First-principles data

[r2SCAN+rVV10] GePb8C3 (P3m1, No. 156): V/N = 26.1 Å^3/atom
[AM05] La2SSe2 (C2/m): V/N = 33.2 Å^3/atom
[OFR2] Al5Rh (P4/mmm, No. 123): V/N = 15.1 Å^3/atom
[r²SCAN] orthorhombic inverse perovskite Ca3SiO (Pnma, No. 62), at 3 GPa: V/N = 20.0 Å^3/atom; vs experimental value: Ca3SiO (Pnma) at ambient pressure: volume = 20.98 Å³/atom (diffraction)
[SevenNet-0 (machine-learned potential)] TiNbSe4 (C2/m): V/N = 26.5 Å^3/atom
[sX-LDA] Ga2Mg2S5 (P-3m1, No. 164): V/N = 19.3 Å^3/atom
[r²SCAN] InGa4As2Sb3 (Imm2, No. 44): V/N = 27.5 Å^3/atom
[r2SCAN-L] NiFeCaSi2 (I-4m2, No. 119), -1% biaxial strain in the (001) plane: V/N = 14.8 Å^3/atom
[EAM (force field)] W13Cu3 (Amm2, No. 38): V/N = 15.5 Å^3/atom
[r2SCAN+D4] C10H6Br2N4 (P-1): V/N = 12.3 Å^3/atom
[r²SCAN] ZnCa4Se5 (R-3m, No. 166): V/N = 24.6 Å^3/atom
[rVV10] C9H11NO3 (P1, No. 1): V/N = 9.0 Å^3/atom; vs experimental value: volume = 9.32 Å³/atom (173 K, diffraction)
[r²SCAN] PbK2I4 (Imma, No. 74): V/N = 43.5 Å^3/atom
[LDA] CoMn2Ge (F-43m, No. 216), at 16 GPa: V/N = 10.3 Å^3/atom
[SevenNet-l3i5 (machine-learned potential)] CdNi4Hf (F-43m, No. 216): V/N = 13.4 Å^3/atom
[SevenNet-0 (machine-learned potential)] AgZn2GaO4 (I-42m), at 8 GPa: V/N = 12.4 Å^3/atom